Calculations on TlScCs2Cl6 [Fm-3m, no. 225] (+1.6% (001) biaxial strain) with DFT (PBEsol) yield a hole eff. mass (directional harmonic avg.) of 0.679 m_e, a strain-induced change in total energy of 2.297 meV atom⁻¹ and an avg. in-plane stress (+ = tension) of 0.766 GPa.
Calculations on Ga2Ni2N [P4/mmm, no. 123] (constrained to the Ni2Fe2N lattice) with DFT (PBEsol) yield an average nearest-neighbor distance of 2.003 Å and an average distance from the Ga site to its 2 nearest neighbors of 1.854 Å.
With DFT (PBE), we obtain for In3BSb2P2 [Cmm2] (at 3 GPa) (remark: doubtful) a near-Fermi-level density of states (DOS, window half-width ≈ 0.2 eV) of 0.076 states/eV per atom.
With PET-OMat-S (machine-learned potential), we obtain for Ti3CN2 [C2/m, no. 12] a Hill shear modulus of 178.1 GPa, a Hill-averaged Young's modulus of 433.3 GPa, a ν_H of 0.216, a longitudinal sound velocity v_l (polycrystalline) of 9.742 km s⁻¹, a S-wave velocity of the polycrystalline material of 5.861 km s⁻¹ and a Debye temperature from elastic constants of 901.7 K.
With revPBE, we obtain for rutile titania (+2% uniaxial deformation along [001]) a strain-induced change in total energy of 4.627 meV atom⁻¹ and a σ (uniaxial, tension positive) of 6.767 GPa.
With DFT (PBEsol), we obtain for Li2Mg [Fd-3m, no. 227] an atomic volume of 19.8 Å³ per atom.
With rigid-ion Morse (force field), we obtain for MgZnO2 [Pm] (-2.25% biaxial strain in the (001) plane) an atomic volume of 11.6 Å³ per atom.
Calculations on Mn5Co4Fe3 [Pmmm, no. 47] with DFT (PBE) (remark: doubtful) yield an atomic volume of 10.9 Å³ per atom.
With r²SCAN+rVV10, we obtain for Na2TeCl3Br3 [R3m] an average electron effective mass of 0.46 m_e.
With MACE-MPA-0 (machine-learned potential), we obtain for Al4Cu2Co3Nb3 [C222, no. 21] (remark: without LO-TO splitting) a top zone-centre optical mode of 349 cm⁻¹.
Calculations on NiPdGeSi [Pmn21, no. 31] (+0.8% (001) biaxial strain) with CHGNet 0.3.0 (machine-learned potential) yield a strain-induced change in total energy of 0.391 meV atom⁻¹ and an avg. in-plane stress (+ = tension) of 0.478 GPa.
With DFT (r2SCAN), we obtain for InCuAg2 [P3m1, no. 156] a lattice constant a of 2.984 Å, a c-axis length of 27.70 Å, a calculated density of 9.190 g/cm^3, an average nearest-neighbor distance of 2.784 Å, a distance from indium to the closest atom in its first coordination shell of 2.755 Å and a longest In bond length in the first coordination shell of 3.096 Å.
With PBE+D3(BJ), we obtain for BiCuSCl2 [Cmcm, no. 63] (+2% uniaxial deformation along [100]) a longest Bi bond length in the first coordination shell of 3.131 Å and a ⟨ε_⊥⟩ of -0.763 %.
Measurements on LaScO3 (Pnma) find a volume of 13.31 Å³/atom (diffraction). Calculations on LaScO3 [P3m1] with DFT (PBEsol) yield an atomic volume of 13.4 Å³ per atom.
Calculations on InAl3 [I4/mmm, no. 139] (-2% (001) biaxial strain) with DFT-LDA yield a theoretical E_gap of 0.00 eV.
Calculations on In2AsSb [P-4m2, no. 115] with vdW-DF yield a ΔH_f of 0.06 eV/atom.
Calculations on Ti3HfO8 [P2, no. 3] ((001) biaxial strain, ε_∥ = +3%, ε_⊥ = 0) with DFT (r2SCAN) (remark: doubtful) yield an average electron effective mass of 3.20 m_e.
With DFT (PBEsol), we obtain for Bi2ZrMg [R-3m, no. 166] a lattice constant a of 4.132 Å, a c-axis length of 21.77 Å, a calculated density of 8.258 g/cm^3, an average nearest-neighbor distance of 2.993 Å, a distance from magnesium to the closest atom in its first coordination shell of 3.005 Å and a longest Mg bond length in the first coordination shell of 3.005 Å.
With PBE+D3(BJ), we obtain for Cd3MgS2Se2 [Amm2, no. 38] (+2.4% (010) biaxial strain) a theoretical E_gap of 0.98 eV.
With SevenNet-0 (machine-learned potential), we obtain for Mn2AuZn [P4/mmm] (+0.75% uniaxial strain along [110]) (remark: not the ground state) an atomic volume of 15.9 Å³ per atom.
Calculations on cubic lithium bismuthide [Fm-3m, no. 225] (-0.75% uniaxial deformation along [111]) with DFT (r2SCAN) yield an atomic volume of 18.8 Å³ per atom.
Calculations on InSc6YN8 [Cmmm, no. 65] with vdW-DF-cx yield a hole eff. mass (directional harmonic avg.) of 0.390 m_e.
When AlAs (F-43m) is measured, the volume is 22.67 Å³/atom (diffraction). With GFN1-xTB (tight binding), we obtain for B8 aluminum arsenide (remark: doubtful: it relaxed to a cell whose proportions differ from the given one's by over 8%) an atomic volume of 16.7 Å³ per atom.
Calculations on PbGa4Te7 [P-3m1] with PBE+D3(BJ) yield a calculated density of 7.095 g/cm^3, an average nearest-neighbor distance of 2.858 Å, a lattice constant a of 4.131 Å, a c-axis length of 21.85 Å and an average distance from the Pb site to its 6 nearest neighbors of 3.188 Å.
Calculations on InY3P4 [Pm-3m, no. 221] with DFT (PBEsol) yield a ν_H of 0.262, a longitudinal sound velocity v_l (polycrystalline) of 5.617 km s⁻¹, a S-wave velocity of the polycrystalline material of 3.191 km s⁻¹ and a Debye temperature from elastic constants of 377.3 K.
Calculations on SnGeSi2O8 [P1, no. 1] with GLLB-SC yield a theoretical lowest direct band-gap energy E_dir of 5.982 eV.
With PBE+D3(BJ), we obtain for a sheet of Ge an E_vac − E_F of 4.70 eV.
Calculations on VO2 (vanadium dioxide) [Pmc21, no. 26] with DFT-LDA (remark: not the ground state) yield a net magnetic moment μ of 0.00 μB/atom.
As measured, unstrained ReB2 (P63/mmc) has a volume of 9.08 Å³/atom (diffraction). Calculations on hexagonal rhenium diboride [P63/mmc, no. 194] (-2% uniaxial deformation along [1-100]) with DFT (r2SCAN) yield an atomic volume of 9.0 Å³ per atom.
With PET-OMat-S (machine-learned potential), we obtain for Fe2PtNiB2 [Fmm2] a softest optical mode frequency at q = 0 (negative if unstable) of -140.2 cm⁻¹.
Calculations on Pb2LiC4 [Amm2, no. 38] with DFT (PBE) yield a calculated density of 5.147 g/cm^3, an average nearest-neighbor distance of 1.847 Å, a lattice constant a of 3.388 Å, a unit-cell parameter b of 5.325 Å, a c-axis length of 16.79 Å and an average distance from the Pb site to its 4 nearest neighbors of 3.025 Å.
With PET-OMat-S (machine-learned potential), we obtain for Ge2Au2Te5 [P-3m1, no. 164] (remark: doubtful: it includes the strain energy of another functional's geometry) a ΔH_f of -0.07 eV/atom.